tetragonal PdAuSb [P4/nmm] by LDA -> computed energy gap 0.00 eV
monoclinic In₂AlAs₃ [Pm], +1.2% uniaxial strain along [100] by PBEsol -> computed energy gap 0.17 eV
Ba2ZrTiO6 [Fm-3m], -3.6% uniaxial strain along [001] by PBEsol -> computed energy gap 2.28 eV; vs measured: unstrained Ba2ZrTiO6 (alloy, Pm-3m): band gap 3.3 eV (diffuse reflectance)
cubic PbSn₃O₄H₆ [Fm3̄m], at 12 GPa by LDA -> computed energy gap 0.48 eV
wurtzite MgO by PBE0@PBE -> computed energy gap 5.78 eV; vs measured: MgO (Fm-3m): band gap 7.7 eV (approximate)
fluorite TiO₂ [Fm3̄m] by PBEsol -> computed energy gap 1.10 eV; vs measured: TiO2 (phase not stated): band gap 3.2 eV (bulk)
trigonal AlGaN₂ [P3m1], -1.5% uniaxial strain along [1-100], other dimensions held by LDA -> computed energy gap 3.20 eV
tetragonal TiSi₃O₈ [P4̄m2], Pmm2 order by HSE06 -> computed energy gap 6.03 eV
monoclinic VNb₂TaO₈ [Pm] by r2SCAN -> computed energy gap 0.00 eV
orthorhombic La₃Sc [Imm2], -1.2% uniaxial strain along [010] by LDA -> computed energy gap 0.00 eV
hexagonal CsMgCl₃ [P6₃/mmc], -0.5% biaxial strain in the (0001) plane by PBE0@PBE -> computed energy gap 7.24 eV; vs measured: unstrained CsMgCl3 (P63/mmc): band gap 8.5 eV
rhombohedral RuIrSi₄ [R3̄m], on the lattice of RuCoSi4 by optB86b-vdW -> computed energy gap 0.00 eV
Cs2PNO6 [Pm], -1% biaxial strain in the (100) plane by PBE0@PBE -> computed energy gap 5.89 eV
MgZn4S3Se2 [R3m] by HSE06 -> computed energy gap 2.89 eV
trigonal Hf₃SnS₈ [P3̄m1], +2% biaxial strain in the (0001) plane by PBEsol -> computed energy gap 0.81 eV
orthorhombic HfZrTi₂N₄ [Pmmm], -2.4% biaxial strain in the (100) plane by PBEsol -> computed energy gap 0.00 eV
cubic Si₅Ge₃ [P4̄3m] by GW (G0W0 from PBEsol) -> computed energy gap 0.88 eV
monoclinic SnSe₂O₆ [P2₁/c] by PBE+U -> computed energy gap 3.10 eV
HfGeSi2O8 [Imm2], at 5 GPa by r2SCAN -> computed energy gap 3.59 eV
LaSc3N4 [I4/mmm] by PBEsol -> computed energy gap 0.00 eV
SnSe, free-standing 2D crystal, -1% biaxial strain in its plane by PBE -> computed energy gap 0.83 eV
GaP [F-43m], on the lattice of InP by HSE06 -> computed energy gap 0.51 eV; vs measured: unstrained GaP (phase not stated): band gap 2.24 eV (indirect, approximate)
La2GeSiO7 [Cm] by HSE06 -> computed energy gap 6.01 eV
Bi₂SeS₂, free-standing 2D crystal by HSE06 -> computed energy gap 1.87 eV